First-principles data

When simple cubic antimony is calculated with DFT (PBE), the volume is 30.1 Å³ per atom. Experimentally, it has a volume of 31.55 Å³/atom (diffraction).
We ran SevenNet-0 (machine-learned potential) on NbSbTe4 in Cmmm, #65 (remark: doubtful: it relaxed to a cell whose proportions differ from the given one's by over 8%) and found that its volume is 34.6 Å³ per atom.
We ran DFT (PBE) on SeTeV in P-6m2, #187 and found that its net magnetic moment is 0.29 μB per atom.
We ran DFT (PBE) on CoGe in R-3m and found that its net magnetic moment is 0.09 μB per atom.
We ran PET-MAD-S 1.6 (machine-learned potential) on Br2CsF in P4/mmm, #123 and found that its formation energy is -1.60 eV per atom.
When thortveitite-type indium germanate (uniaxially strained by +0.8% along [100]) is calculated with DFT (PBE), the calculated band gap is 1.82 eV. Experimentally, unstrained In2Ge2O7 (C2/m) has a band gap of 4.43 eV.
We ran DFT (LDA) on the Ru-Ni-Ga compound RuNiGa2 in P4/mmm, #123 and found that its bulk modulus is 217 GPa.
We ran DFT (LDA) on GaInSb2 in C2/m and found that its density of states within about 0.2 eV of the Fermi level is 0.381 states/eV per atom and its mean Fermi velocity is 10.38 10⁵ m/s.